Computed values

[r²SCAN+U] triclinic F₈MoSn₂Tl in P1̄, triclinic: ΔH_f = -2.45 eV per atom
[r²SCAN+rVV10] trigonal Br₄Cl₃SeTa₃ in P3m1, trigonal: ΔH_f = -1.26 eV per atom
[r2SCAN meta-GGA] tetragonal Ga₂Mn₅Zn in I4/mmm, tetragonal: ΔH_f = -0.14 eV per atom
[r²SCAN+rVV10] triclinic Ag₂Cl₈CsNb in P1̄, triclinic: ΔH_f = -1.37 eV per atom
[r2SCAN meta-GGA] tetragonal InLu₂Ni₂ in P4/mbm, tetragonal: ΔH_f = -0.52 eV per atom
[r²SCAN+rVV10] NaHgGaBr4 in C2/m: ΔH_f = -0.98 eV per atom
[r²SCAN+U] monoclinic C₂CoLi₆O₁₄P₂V in Pm, monoclinic: ΔH_f = -2.24 eV per atom
[r²SCAN+rVV10] triclinic C₁₆H₁₇NO₃S in P1̄, triclinic: ΔH_f = -0.20 eV per atom
[r2SCAN meta-GGA] monoclinic ordered Rb₀.₅K₀.₅VO₃ in C2/c, monoclinic: ΔH_f = -2.53 eV per atom
[r2SCAN meta-GGA] Rh2ZnSn in P4/mmm: ΔH_f = -0.48 eV per atom
[r2SCAN meta-GGA] monoclinic C₄Ca₃Ni in C2/m, monoclinic: ΔH_f = -0.20 eV per atom
[r2SCAN meta-GGA] monoclinic Ag₂Au in Cm, monoclinic: ΔH_f = -0.05 eV per atom
[r²SCAN+U+rVV10] Cs3Cu2MnCl9 in P-3m1: ΔH_f = -1.57 eV per atom
[r²SCAN+rVV10] monoclinic CaCsPSe₄ in P2₁/m, monoclinic: ΔH_f = -1.17 eV per atom
[r²SCAN+rVV10] hexagonal CuNa₂P₂Rb₃ in P6₃/mmc, hexagonal: ΔH_f = -0.39 eV per atom
[r²SCAN+rVV10] triclinic C₁₈H₁₈Cl₂N₂O₂ in P1̄, triclinic: ΔH_f = -0.17 eV per atom
[r²SCAN+U] trigonal NbO₆TaV in P3̄1c, trigonal: ΔH_f = -2.91 eV per atom
[r2SCAN meta-GGA] rhombohedral As₂BaCd₂O₈ in R3̄, rhombohedral: ΔH_f = -1.79 eV per atom
[r²SCAN+U] tetragonal CaMnO₃ in I4/mmm, tetragonal: ΔH_f = -2.52 eV per atom; vs lab value: CaMnO3 (Pnma): formation enthalpy -1238 kJ/mol (powder)
[r²SCAN+rVV10] monoclinic Br₄CsHgLi in P2₁/m, monoclinic: ΔH_f = -1.31 eV per atom
[r²SCAN+U] FeSnF4 in P21/c: ΔH_f = -2.38 eV per atom
[r2SCAN meta-GGA] tetragonal BRh₂RuSc in P4/mmm, tetragonal: ΔH_f = -0.65 eV per atom
[r²SCAN+rVV10] trigonal ClGaHgSe in P3m1, trigonal: ΔH_f = -0.71 eV per atom
[r2SCAN meta-GGA] tetragonal Al₃Pt₄Y₂Zn in P4̄m2, tetragonal: ΔH_f = -1.13 eV per atom
[r2SCAN meta-GGA] monoclinic Ag₅Cu in C2/m, monoclinic: ΔH_f = 0.06 eV per atom
[r²SCAN+U] FeCmO3 in Pnma: ΔH_f = -2.72 eV per atom
[r²SCAN+rVV10] orthorhombic Br₅Na₂Pd in Cmcm, orthorhombic: ΔH_f = -1.02 eV per atom
[r2SCAN meta-GGA] triclinic IrLa₃Pd in P1̄, triclinic: ΔH_f = -0.69 eV per atom
[r2SCAN meta-GGA] rhombohedral Mg₄Pd₃Rh in R3̄m, rhombohedral: ΔH_f = -0.69 eV per atom
[r²SCAN+U] CaVF5 in C2/c: ΔH_f = -3.65 eV per atom
[r2SCAN meta-GGA] monoclinic Ga₃N₃Nb₄V₂ in C2/c, monoclinic: ΔH_f = -0.79 eV per atom
[r²SCAN+rVV10] monoclinic Br₅PuSn in P2₁/m, monoclinic: ΔH_f = -1.42 eV per atom